pyrite-type SiO2 in Pa-3 | HSE06 | atomic volume 7.2 Å^3/atom [experimental value: SiO2 (P3221): volume 12.56 Å³/atom (diffraction)]
CoNbTi4 in No. 123 | GGA-PBEsol | C13 129.2 GPa | C33 155.1 GPa | C44 49.11 GPa | maximum local spin moment 0.323 Bohr magnetons | ν_VRH 0.381 | aggregate compressional wave velocity VP 5.624 km/s
SnInNi3Se2 in No. 166 | HSE06 | density of states within about 0.2 eV of the Fermi energy 0.326 states/eV per atom
RuNb3 in No. 71 | GGA-PBEsol (remark: without LO-TO splitting) | highest phonon wavenumber at q = 0 (without LO–TO splitting) 264 cm-1
Al3CuZr3Si2 in No. 189 | OFR2 | calculated band-gap energy 0.00 eV
SnMoW in No. 139, +0.5% (001) biaxial strain | r²SCAN | strain perpendicular to the (001) plane -0.370 %
B1 YN, +1.5% strain applied along the [001] axis | PET-OMAD-S (machine-learned potential) | total energy per atom referenced to zero strain 2.816 meV atom⁻¹ | σ (uniaxial, tension positive) 4.093 GPa
Al4Zr3Hf in No. 8 | r²SCAN | mean bond length between the Al site and its 2 nearest neighbours 2.637 Å
ZnMnIn2F6 in No. 225, +2% (110) biaxial strain | HSE06 | density 5.066 g cm⁻³ | mean nearest-neighbour (NN) spacing 2.252 Å | shortest center-to-vertex distance in the In coordination polyhedron 2.916 Å | maximum distance from In to its first-shell neighbors 3.060 Å | strain perpendicular to the (110) plane -2.023 %
VNbCSn in No. 164 | HSE06 (remark: doubtful: it includes the strain energy of another functional's geometry) | enthalpy of formation -0.48 eV/atom
TiS in No. 189 | GGA-PBEsol | minimum optical phonon frequency ω_min at the Γ point (imaginary modes negative) 99.84 cm-1
In3Rh2 in No. 164, 16 GPa | HSE06 | density of states within about 0.2 eV of the Fermi energy 0.473 states/eV per atom